Calculated properties

trigonal Mg₂CaN₂ in P-3m1, no. 164 was studied in evGW0, where its calculated bandgap energy equals 3.92 eV. Experimentally, Mg2CaN2 (P-3m1) has a band gap of 3.2 eV (trigonal P-3m1, powder, 300 K, diffuse reflectance).

rhombohedral ReZnN₃ in R3c, no. 161 was studied in HSE06, where its calculated smallest direct gap equals 2.30 eV.

rhombohedral PtSeS in R3m, no. 160 was studied in HSE06 with spin-orbit coupling where it matters, at 300 K, where its electron density-of-states effective mass (HSE06) equals 1.15 m0.

Within PBEsol, perovskite-type InSc₃B is found to have a formation energy from the elements of -0.42 eV/atom.

orthorhombic SeO₂ in Ama2, no. 40 was studied in r2SCAN+rVV10, where its mean atomic volume equals 13.9 Å^3/atom. When SeO2 (P42/mbc) is measured, the volume is 14.58 Å³/atom (139 K, diffraction).

a rhombohedral W₄Ti₃C₇(01-15) slab in R-3m, no. 166 was studied in r2SCAN, where its surface energy γ equals 3.12 J/m^2.

Within r2SCAN, Gd5Ti2TaO14 in P1 (remark: the magnetic order is undecided) is found to have a maximum magnetic moment on an individual atom of 6.85 μB, a μ0M of 0.00 T and an energy of the lowest non-ferromagnetic order relative to the ferromagnetic state of -3 meV per magnetic atom.

Within r2SCAN+rVV10, rock-salt CaSe in Fm-3m, no. 225 is found to have a calculated density of 3.83 g/cm³ and an E_coh of 4.79 eV/atom. In the lab, it shows a density of 3.806 g/cm³ and a cohesive energy of 185 kcal/mol (six-coordinate structure).

triclinic SiTe₂O₈ in P-1, no. 2 was studied in HSE06, where its calculated SOC-corrected band gap equals 3.64 eV and its decomposition energy (negative if stable) equals 16 meV atom⁻¹.

TaSi2N4 in R3m was studied in r2SCAN, where its calculated density equals 6.26 g/cm³ and its decomposition energy (negative if stable) equals 108 meV atom⁻¹.

trigonal Al₁₀MgCa₄C₁₀ in P-3m1, no. 164 was studied in HSE06, without spin-orbit coupling, where its calculated energy gap of the photodiode's absorbing layer equals 1.63 eV.

Within r2SCAN+rVV10, tetragonal Al₃LiSb₂Te₂ in P-4m2, no. 115 is found to have a mean atomic volume of 29.3 Å^3/atom.